DFT results

face-centered cubic Au; revPBE; C33 140 GPa; C44 23.3 GPa; C66 23.3 GPa; vs measured: C44 = 42 GPa (fcc, 298 K)
HgIn2Te4 [I-42m]; BLYP; C33 24.8 GPa; C44 12.1 GPa; C66 18.0 GPa; vs measured: C33 = 44.7 GPa (defect stannite, single crystal, 77 K, ultrasonic), C44 = 21.4 GPa (defect stannite, single crystal, ultrasonic pulse superposition), C66 = 24.1 GPa (defect stannite, single crystal, ultrasonic pulse superposition)
CdSiP$_2$ chalcopyrite; DFT (LDA); C33 117 GPa; C44 57.1 GPa; C66 56.1 GPa
cubic spinel Ge$_3$N$_4$; DFT-r2SCAN; C33 404 GPa; C44 244 GPa; C66 244 GPa
dolomite (CaMg(CO$_3$)$_2$); vdW-DF-cx; C33 108 GPa; C44 41.2 GPa; C66 66.9 GPa; vs measured: C33 = 115 GPa (Brillouin scattering), C44 = 39.8 GPa (dolomite)
zinc-blende BN; BEEF-vdW; C33 780 GPa; C44 442 GPa; C66 442 GPa; vs measured: C44 = 480 GPa (cubic)
hexagonal TaB$_2$; DFT-r2SCAN; C33 455 GPa; C44 220 GPa; C66 238 GPa
Bi12SiO20 [I23]; HSE06+D3; C33 148 GPa; C44 28.9 GPa; C66 28.9 GPa; vs measured: C44 = 24.7 GPa (cubic, single crystal, 298 K)